Computed values

With PBEsol, we obtain for Co4 Fe1 Re3 in I4/mmm, tetragonal a longitudinal wave speed c_L in a polycrystal of 5.915 km/s, a transverse sound velocity v_t of the polycrystalline aggregate of 3.235 km/s and a Debye temperature Θ_D from the average sound velocity of 472.6 K.
Calculations on Ge2 Se1 Te1 in Cm, monoclinic (+1.5% biaxial strain in the (001) plane) with HSE06 yield a computed band gap of 0.66 eV.
Calculations on Sr2Au6In in Fm-3m with PBEsol yield a cell volume per atom of 23.1 Å^3/atom.
Calculations on Fe3 Sn1 in Pm-3m, cubic with SevenNet-0 (machine-learned potential) yield a cell volume per atom of 13.9 Å^3/atom. Experiment gives Fe3 Sn1 (P63/mmc) a volume of 13.98 Å³/atom (diffraction).
Calculations on Au5 Fe3 in P2/m, monoclinic with BEEF-vdW (remark: not the ground state) yield a mean density of states in a window of roughly ±0.4 eV centred on E_F of 1.000 states/eV per atom and a largest local spin magnetic moment μ_spin of 2.938 μB.
Calculations on Ca3MgAl16 in Pm with r2SCAN yield a computed band gap of 0.00 eV.
With SevenNet-l3i5+D3(BJ) (machine-learned potential), we obtain for Sb1 Sc1 Se3 in P21/m, monoclinic an E_f of -0.97 eV atom⁻¹.
With HSE06, we obtain for Mo1 Pd1 Ta1 Ti1 in P4mm, tetragonal (+1.5% shear strain between [100] and [001]) a mean density of states in a window of roughly ±0.2 eV centred on E_F of 0.488 states/eV per atom and an average Fermi velocity of 4.984 10⁵ m/s.
Calculations on C26H8F4N4S2 in P21/c, monoclinic (at 1 GPa) with HSE06+D3 yield a unit cell dimension a of 7.770 Å, a length of lattice vector b of 6.866 Å, a unit-cell parameter c of 18.53 Å, a calculated density of 1.757 g cm⁻³, a mean nearest-neighbor separation of 1.237 Å and a shortest N–X distance (X in the first shell) of 1.155 Å. In the lab, C26H8F4N4S2 (P21/c) shows a = 7.963, b = 7.062, c = 19.111 Å (on the paper's own axes).
Calculations on Ir1 Ru3 Zr2 in R-3m, rhombohedral with r2SCAN yield an E_f of -0.49 eV atom⁻¹.
With HSE06, we obtain for In2Al4N3P3 in Cm a computed band gap of 0.60 eV.
Calculations on YSbS in Pmmn (on the lattice of YAsS) with PBEsol yield a mean nearest-neighbor separation of 2.700 Å and an average of the 2 shortest interatomic distances from the Sb site of 2.681 Å.
With HSE06, we obtain for Cd3MgO4 in Cmmm a computed direct band gap of 1.293 eV.
With OFR2, we obtain for Cr1 Hf2 Mn3 in R-3m, rhombohedral (+2.4% biaxial strain in the (10-10) plane) (remark: doubtful) a mean density of states in a window of roughly ±0.2 eV centred on E_F of 0.815 states/eV per atom, a spin polarization P close to the Fermi level of 33.39 % and a largest local spin magnetic moment μ_spin of 1.569 μB.
Calculations on C10H11NTe in P-1, triclinic with HSE06+D3(BJ) yield a computed band gap of 3.75 eV.
Calculations on Al2 Cr1 Ga1 in I4/mmm, tetragonal with BEEF-vdW yield an E_f of -0.13 eV atom⁻¹.
Calculations on Ag1 K1 O2 in C2/m, monoclinic with AM05 (remark: doubtful: it includes the strain energy of another functional's geometry) yield an E_f of -0.64 eV atom⁻¹.
Calculations on Mg4 Mn3 S6 Se1 in R3m, rhombohedral with r2SCAN yield an E_f of -1.37 eV atom⁻¹.
With r2SCAN, we obtain for D019 Fe3Ga a magnetization M of 1.79 μ_B/atom.
With EAM (force field), we obtain for α′-CoFe (+0.8% uniaxial strain along [001]) a strain energy E_s of 0.168 meV atom⁻¹ and a uniaxial stress (tension positive) of 0.595 GPa.
With SevenNet-l3i5 (machine-learned potential), we obtain for Ga8 Pd1 Pt3 in Pm-3m, cubic a lowest optical phonon frequency at Γ (imaginary shown as negative) of 39.59 cm-1.
With GFN1-xTB (tight binding), we obtain for Nb1 Se7 Te1 W3 in P3m1, trigonal a mean density of states in a window of roughly ±0.4 eV centred on E_F of 0.362 states/eV per atom.
Calculations on Al2 Co4 Ni1 Ru1 in Cmmm, orthorhombic with PBEsol+DMFT yield a maximum PM-phase persistent d-shell moment of 0.440 μB, a largest instantaneous d-shell moment m_inst of 1.499 μB and a m*/m_band of 1.727.
With r2SCAN, we obtain for Hf6SnBi2 in P-62m (-1.5% uniaxial strain along [0001]) a unit cell dimension a of 7.686 Å, a unit-cell parameter c of 3.984 Å, a calculated density of 13.10 g cm⁻³, a mean nearest-neighbor separation of 2.905 Å, a shortest Bi–X distance (X in the first shell) of 2.926 Å and a first-shell Bi bond distance (max.) of 3.083 Å.
Calculations on InAl7N2P6 in Pmm2 (+2.4% uniaxial strain along [010]) with GFN1-xTB (tight binding) yield a strain energy E_s of 2.967 meV atom⁻¹ and a uniaxial stress (tension positive) of 1.911 GPa.
Calculations on InGa4P2As3 in Imm2 with HSE06 yield an E_f of -0.44 eV atom⁻¹.
With r2SCAN, we obtain for magnetite (Fe3O4) (+1% uniaxial strain along [110]) a cell volume per atom of 10.4 Å^3/atom. In the lab, unstrained Fe3O4 (Fd-3m) shows a volume of 10.53 Å³/atom (8 K, diffraction).
With PBEsol, we obtain for wurtzite CdSe in P63mc (+4.5% shear strain between [0001] and [11-20]) a strain energy E_s of 2.285 meV atom⁻¹ and a tangential stress of 0.579 GPa.
Calculations on Sc5In4Ge in P4/mmm with PET-OMAD-S (machine-learned potential) yield a cell volume per atom of 20.8 Å^3/atom.
With LDA, we obtain for TaPtS4 in P2/m (on the lattice of TaPtSe4) a mean density of states in a window of roughly ±0.2 eV centred on E_F of 0.520 states/eV per atom.
Calculations on KInP2S7 in C2 with HSE06 yield a computed direct band gap of 3.204 eV.
Calculations on I1 Li6 O5 P1 in F-43m, cubic with HSE06+BSE yield a lowest direct exciton binding energy of 0.755 eV, an optical gap (lowest bright exciton) of 6.195 eV, a strong-absorption edge at α = 10 × 10⁴ cm⁻¹ of 5.975 eV, an optical reflectance for 589 nm light of 9.130 % and a n(589 nm) of 1.866.